Calculated properties

TlBiS<sub>2</sub> (space group #166) by GGA-PBEsol -> volume 26.1 A^3/atom; vs measured: volume 26.59 Å³/atom (295 K, diffraction)
Li5NCl2 (space group R-3m) by GGA-PBEsol -> volume 13.3 A^3/atom
K<sub>2</sub>ZrF<sub>6</sub> (space group #162) by HSE -> volume 18.6 A^3/atom; vs measured: K2ZrF6 (Cmcm): volume 14.46 Å³/atom (diffraction)
Sc<sub>2</sub>InN<sub>3</sub> (space group #10) by PET-OMAD-S (machine-learned potential) -> volume 11.6 A^3/atom
Cu<sub>3</sub>Rh (space group #194) by MACE-MPA-0 (machine-learned potential) -> volume 12.6 A^3/atom
β-Sn, under uniaxial strain of -0.5% in the [001] direction by r²SCAN-L -> volume 28.1 A^3/atom; vs measured: unstrained Sn (I41/amd): volume 27.05 Å³/atom (diffraction)
RbO<sub>2</sub>Cl (space group #63), under biaxial strain of +1% in the (001) plane by r²SCAN+D4 -> volume 19.9 A^3/atom
Au<sub>2</sub>AgZn (space group #123) by MS-B86bl -> volume 16.3 A^3/atom
Mo2IrRh (space group P4/mmm) by MS2 -> volume 14.5 A^3/atom
Ba<sub>3</sub>GaO (space group #221) by OFR2 -> volume 30.8 A^3/atom
LaHS<sub>2</sub> (space group #11), under uniaxial strain of -3% in the [100] direction by HSE -> volume 22.2 A^3/atom
3R-AgInO<sub>2</sub>, under uniaxial strain of -3% in the [11-20] direction by r²SCAN -> volume 14.5 A^3/atom; vs measured: unstrained AgInO2 (R-3m): volume 14.63 Å³/atom (diffraction)